Computed values

When alpha-WSi2 is calculated with r2SCAN, the shear modulus is 208 GPa and the Young's modulus is 482 GPa. In the lab, WSi2 (I4/mmm) shows a shear modulus of 204 GPa and a Young's modulus of 468 GPa.

When ScAsS4 (P-1) is calculated with r2SCAN, the electronic permittivity by r2SCAN is 6.07.

We ran AFQMC on cohesion (with the RPA's size correction) on antifluorite K2O (Fm-3m) and found that its cohesive energy by AFQMC is 2.655 eV per atom and its share of the cohesive energy that comes from correlation is 57 %. As measured, K2O (Fm-3m) has a cohesive energy of 188.8 kcal/mol (experimental atomization energy per formula unit).

When orthorhombic SrMoO3(121) surface is calculated with r2SCAN, the surface energy is 1.4 J/m2.

When SrLaIn (Pnma) is calculated with r2SCAN, the magnetic moment is 0.0 μB/atom.

We ran r2SCAN+rVV10 on Ag2I3Cl (P-1) and found that its formation energy is -0.3 eV/atom.

When NbV2C(021) surface (Cmcm) is calculated with r2SCAN, the work function is 4.2 eV.

We ran r2SCAN on orthorhombic TiNiSi and found that its volume is 13 Å³/atom. In experiments on it, the volume is 13.19 Å³/atom (diffraction).

When ErPbH (P4/nmm) is calculated with r2SCAN+rVV10 (remark: 4f moments left out), the magnetic moment is 0.0 μB/atom.

We ran HSE06 on Li2MgGeO4 (Pc) and found that its computed least direct gap is 5.90 eV and its computed band gap with spin-orbit coupling is 5.90 eV. In experiments on Li2MgGeO4 (orthorhombic Pmn2_1, Pmn21), the band gap is 5.47 eV (powder, 300 K, diffuse reflectance spectroscopy).

We ran r2SCAN on Sc5Si2Te2 (Cmce) and found that its largest atomic moment is 0.39 μB, its magnetisation is 0.12 T and its size of the spin polarisation at Fermi level is 6 %.

When spinel ZnSc2O4 is calculated with HSE06, the computed band gap is 4.9 eV.

We ran r2SCAN on ScTaN2 (P63/mmc) and found that its density is 9.83 g/cm³, its energy above competing phases is -77 meV/atom, its cohesive energy is 7.26 eV/atom and its states at Fermi level is 0.01 per eV per atom.

When Sr2SnO4 (P42/ncm) is calculated with HSE06, the magnetic moment is 0.0 μB/atom.

We ran DD-r2SCANH on Ho3CuGeS7 (P63) (remark: 4f levels left out) and found that its computed band gap is 3.0 eV.

We ran r2SCAN+U on MgFeGaO4 (P4122) and found that its formation energy is -2.3 eV/atom.

We ran the Wannier-Mott model (on r2SCAN's masses and permittivity) on CaB2C2 (I4/mcm) (remark: by the Wannier-Mott model) and found that its computed binding energy of the exciton that the optical gap counts is 0.05 eV.

We ran PBEsol on Sc3AlO6(21-34) surface (R-3) and found that its ionization potential is 5.4 eV.

We ran r2SCAN on V8Mn2Fe (C2/m) and found that its bulk modulus is 129 GPa.

When Ti3Pd2 (I4/mmm) is calculated with r2SCAN, the computed band gap is 0.0 eV.

We ran r2SCAN on HfTa2B4(017) surface (Immm) and found that its work function is 4.2 eV.

When BaRh2Si9 (C2/c) is calculated with HSE06, the computed band gap is 0.3 eV.

We ran r2SCAN+rVV10 on TiNiAs (Pnma) and found that its formation energy is -0.9 eV/atom.

When orthorhombic SrCuO2 is calculated with r2SCAN+U, the formation energy is -2.0 eV/atom.